crystal; symmetry; functional; result; lab value
CaLaC4; C2/m; r²SCAN; formation enthalpy -0.21 eV atom⁻¹; -
xenotime-type ScPO4; -; DD-r2SCANH; theoretical band-gap energy 8.23 eV; optical gap = 7.0 eV (single crystal, excitonic)
TlAl3Se5; R3m; HSEsol; total magnetic moment per atom 0.00 μ_B/atom; -
trigonal AlLaTeO6; P-31c; r2SCAN+rVV10; "volumetric mass density 5.59 g/cm³; energy above the convex hull of competing phases -18 meV per atom; cohesive energy 5.71 eV atom⁻¹"; -